Calculated properties

AgCuO (Cmcm), -3% biaxial strain in the (100) plane by PBEsol => direction-averaged hole mass m_h (harmonic mean) 0.959 mₑ, energy difference ΔE with respect to the unstrained lattice 8.713 meV/atom, half-trace of the in-plane stress tensor (compression negative) -3.650 GPa
Hf2NbVSi4 (Pmmm), on the lattice of Ti2NbVSi4 by LDA => electronic DOS in a window of about ±0.2 eV centered on the Fermi energy 0.526 states/eV per atom
Cs2SiCl3I3 (R3m), on the lattice of Cs2GeCl3I3 by PBEsol => calculated band gap 1.09 eV
FeCoSn2 (P6/mmm) by PBE => magnetic moment per atom 0.43 Bohr magnetons per atom
Ru7Co (P4/mmm), -0.8% uniaxial strain along [001] by PBEsol => calculated band gap 0.00 eV
MgZnSe2 (P3m1) by MACE-MPA-0 (machine-learned potential) => incompressibility 50 GPa
PbSrNb2O6 (P4/mmm), -1.2% biaxial strain in the (001) plane by r²SCAN => lattice parameter a 3.994 Å, c 8.188 Å, volumetric mass density 7.329 g/cm^3, mean nearest-neighbour distance 2.172 Å, shortest Pb nearest-neighbour distance 2.824 Å, longest Pb bond length in the first coordination shell 2.899 Å
WTaS3Se (Cm) by PBE+D3(BJ) => electronic DOS in a window of about ±0.4 eV centered on the Fermi energy 0.411 states/eV per atom
Cd3ZnSe4 (Pm) by r²SCAN => direction-averaged hole mass m_h (harmonic mean) 0.296 mₑ
MnCo7 (Cmm2) by r²SCAN => magnetic moment per atom 1.95 Bohr magnetons per atom
zinc-blende AlAs, +1.5% biaxial strain in the (001) plane by PET-OMat-S (machine-learned potential) => V/N 23.9 Å³ per atom; vs experiment: unstrained AlAs (F-43m): volume = 22.67 Å³/atom (diffraction)
Hf2ZrTiN4 (Pmm2) by PET-MAD-S 1.6 (machine-learned potential) => Hill-averaged shear modulus G_H 134.4 GPa, Hill-averaged Young's modulus 334.9 GPa, ν (Hill average) 0.246, polycrystalline longitudinal elastic wave velocity v_l 6.286 km/s, shear sound speed (polycrystalline) 3.647 km/s, θ_D from the mean sound velocity 536.2 K
ZnAs (Pbca), +2.4% uniaxial strain along [010] by PET-OMat-S (machine-learned potential) => energy difference ΔE with respect to the unstrained lattice 3.764 meV/atom, uniaxial stress σ (positive in tension) 2.422 GPa
WMoS2Se2 (P3m1), -3.6% biaxial strain in the (0001) plane, other dimensions held by GLLB-SC => electron band mass 0.60 mₑ
B2NSb (P3m1), -1% biaxial strain in the (0001) plane by r²SCAN => N(E_F) 0.203 states/eV per atom
Cs2PbSnI6 (P4/mmm) by PBE => electron band mass 0.12 mₑ
PbRu3O8 (C2/m), -3% uniaxial strain along [001], other dimensions held by PBEsol => electronic DOS in a window of about ±0.4 eV centered on the Fermi energy 0.566 states/eV per atom, energy difference ΔE with respect to the unstrained lattice 9.012 meV/atom, uniaxial stress σ (positive in tension) -8.146 GPa
Ag2InScO4 (P-3m1), +2% biaxial strain in the (0001) plane by PBEsol => energy difference ΔE with respect to the unstrained lattice 6.680 meV/atom, half-trace of the in-plane stress tensor (compression negative) 4.002 GPa
Ag2ClBr (Imma), +3.6% biaxial strain in the (001) plane by PET-MAD-S 1.6 (machine-learned potential) => V/N 23.3 Å³ per atom
Be3HgO4 (I-42m) by PBE+D3(BJ) => electron band mass 0.30 mₑ
FeNiB2 (I-4m2) by PET-OMat-S (machine-learned potential) => V/N 8.0 Å³ per atom
Sn (P63/mmc) by PBEsol => volumetric mass density 5.636 g/cm^3, mean nearest-neighbour distance 2.828 Å, lattice parameter a 4.622 Å, c 15.12 Å, mean bond length between the Sn site and its 4 nearest neighbours 2.832 Å; vs experiment: Sn (white, I41/amd): density = 7298 kg/m³ (293 K)
PtCoCuAl (P4mm) by PBE => magnetic moment per atom 0.27 Bohr magnetons per atom
Ga4SeS3 (P3m1), +2.4% biaxial strain in the (0001) plane by PBE+D3(BJ) => V/N 23.2 Å³ per atom
Pd3Fe (C2/m) by EAM (force field) => incompressibility 195 GPa; vs experiment: Pd3Fe (atomically ordered cubic (Cu3Au type), Pm-3m): bulk modulus = 188 GPa (single crystal, high-pressure single-crystal neutron diffraction)
CoVO4 (Cmmm), +2% biaxial strain in the (100) plane by LAK => electronic DOS in a window of about ±0.2 eV centered on the Fermi energy 0.287 states/eV per atom
SnGe4STe4 (R3m) by revTPSS (remark: doubtful: it includes the strain energy of another functional's geometry) => E_form -0.17 eV/atom
GeSiO4 (P2_1/c), +1.5% uniaxial strain along [001] by TASK => calculated lowest direct band-gap energy E_dir 4.733 eV
MgCd4Se2Te3 (I-4m2) by LDA => direction-averaged hole mass m_h (harmonic mean) 0.171 mₑ
wurtzite GaN (P6_3mc), -1.2% biaxial strain in the (11-20) plane by PBEsol (remark: doubtful) => half-trace of the in-plane stress tensor (compression negative) -4.960 GPa
cubic perovskite LaScO3 by PBEsol => V/N 13.0 Å³ per atom; vs experiment: LaScO3 (Pnma): volume = 13.31 Å³/atom (diffraction)
InGaAl2Se6 (Cm), +2.4% biaxial strain in the (001) plane by PBE (remark: doubtful) => direction-averaged hole mass m_h (harmonic mean) 0.773 mₑ